According to r2SCAN, Li6Zn6V5SbO24 (space group P1) has a rigidity modulus of 23 GPa and a Young's modulus E of 63 GPa.

According to r2SCAN, Ga3Al4SbAs4P2 (space group Imm2, no. 44) has a rigidity modulus of 46 GPa and a Young's modulus E of 114 GPa.

At the r2SCAN+rVV10 level, Ba2La8Al2Sb2O3 (space group P4/mmm, no. 123) shows a rigidity modulus of 31 GPa and a Young's modulus E of 80 GPa.

According to r2SCAN, Sc8Zr4ReCo2InSi2 (space group Immm) has a rigidity modulus of 56 GPa and a Young's modulus E of 139 GPa.

According to r2SCAN+U+rVV10, CuGa2Si4O12 (space group C2, no. 5) has a rigidity modulus of 29 GPa and a Young's modulus E of 76 GPa.

According to r2SCAN, Bi2NiPd4Te4 (space group P3m1) has a rigidity modulus of 22 GPa and a Young's modulus E of 59 GPa.

At the r2SCAN+rVV10 level, LiPb4GdTh6Cl36 (space group P3, no. 143) shows a rigidity modulus of 8 GPa and a Young's modulus E of 22 GPa.

At the r2SCAN level, SrLaFeMoO6 (space group P2_1, no. 4) shows a rigidity modulus of 67 GPa and a Young's modulus E of 177 GPa.

At the r2SCAN+rVV10 level, Cs2PtTe2S (space group P1, no. 1) shows a rigidity modulus of 9 GPa and a Young's modulus E of 24 GPa.

At the r2SCAN level, K5Cr8S16 (space group R-3m, no. 166) shows a rigidity modulus of 16 GPa and a Young's modulus E of 40 GPa.

At the r2SCAN+rVV10 level, Li3GaO3 (space group R-3) shows a rigidity modulus of 71 GPa and a Young's modulus E of 179 GPa.

According to r2SCAN+U+rVV10, CuAlO(AsO4) (space group P2_1/m, no. 11) has a rigidity modulus of 32 GPa and a Young's modulus E of 79 GPa.

According to r2SCAN, ZrNi5 (space group P6_3mc, no. 186) has a rigidity modulus of 88 GPa and a Young's modulus E of 229 GPa. Measurements on ZrNi5 (F-43m) find a Young's modulus of 250.2 GPa (polycrystal, film, nanoindentation).

According to r2SCAN+U+rVV10, Cu2Ge3O8 (space group C2/m, no. 12) has a rigidity modulus of 80 GPa and a Young's modulus E of 207 GPa.

At the r2SCAN level, Al2Si34C35O (space group Fmm2, no. 42) shows a rigidity modulus of 194 GPa and a Young's modulus E of 450 GPa.

At the r2SCAN level, WCo2Ru (space group Cmcm, no. 63) shows a rigidity modulus of 146 GPa and a Young's modulus E of 367 GPa.

At the r2SCAN level, Ca3MgTe4 (space group Pm-3m, no. 221) shows a rigidity modulus of 27 GPa and a Young's modulus E of 67 GPa.

At the r2SCAN+rVV10 level, BaGaAsO (space group Cmcm, no. 63) shows a rigidity modulus of 42 GPa and a Young's modulus E of 103 GPa.

According to PBEsol, Tc3Si (space group P42/n) has a rigidity modulus of 102 GPa and a Young's modulus E of 274 GPa.

At the r2SCAN+U level, FeAsO4 (space group Cmcm, no. 63) shows a rigidity modulus of 58 GPa and a Young's modulus E of 146 GPa.

At the r2SCAN+U level, AlTi3O8 (space group Pmmn, no. 59) shows a rigidity modulus of 61 GPa and a Young's modulus E of 165 GPa.

According to r2SCAN+rVV10, CaPdAs (space group I4_1md, no. 109) has a rigidity modulus of 31 GPa and a Young's modulus E of 82 GPa.

According to r2SCAN+rVV10, Ba2MgH6 (space group P-3m1, no. 164) has a rigidity modulus of 34 GPa and a Young's modulus E of 81 GPa.

At the r2SCAN+U level, Ba2CoSbO6 (space group Amm2, no. 38) shows a rigidity modulus of 70 GPa and a Young's modulus E of 177 GPa.

According to r2SCAN, Sr3AlO4F (space group I4/mcm, no. 140) has a rigidity modulus of 61 GPa and a Young's modulus E of 153 GPa.

At the r2SCAN level, W7Mo (space group Im-3m, no. 229) shows a rigidity modulus of 156 GPa and a Young's modulus E of 401 GPa.

At the r2SCAN level, Heusler Ru2NbAl shows a rigidity modulus of 135 GPa and a Young's modulus E of 342 GPa.

According to r2SCAN+rVV10, Mg2CdTe3 (space group Cmc2_1, no. 36) has a rigidity modulus of 13 GPa and a Young's modulus E of 35 GPa.

At the r2SCAN level, MgIr2O6 (space group P321, no. 150) shows a rigidity modulus of 115 GPa and a Young's modulus E of 296 GPa.

At the r2SCAN level, Zr2Nb2Mn3Fe3Si2 (space group P-6m2, no. 187) shows a rigidity modulus of 100 GPa and a Young's modulus E of 242 GPa.

According to r2SCAN, LaY3N4 (space group Pmn21) has a rigidity modulus of 36 GPa and a Young's modulus E of 98 GPa.

At the r2SCAN level, In3Si23 (space group Pm-3n, no. 223) shows a rigidity modulus of 52 GPa and a Young's modulus E of 130 GPa.